At the r²SCAN+rVV10 level, triclinic C3H3O3N7 (space group No. 2) shows a volume of 10.4 Å³/atom. Experiment gives it a volume of 10.86 Å³/atom (150 K, diffraction).
According to DFT (r2SCAN), Hf3Ti2Ge3 (space group P63/mcm) has a volume of 17.6 Å³/atom.
At the r²SCAN+U+rVV10 level, monoclinic C2CoN2S2 (space group No. 12) shows a volume of 16.5 Å³/atom. As measured, it has a volume of 16.72 Å³/atom (300 K, diffraction).
At the DFT (PBEsol) level, orthorhombic Sb3Sc4Se (space group No. 65) shows a volume of 23.3 Å³/atom.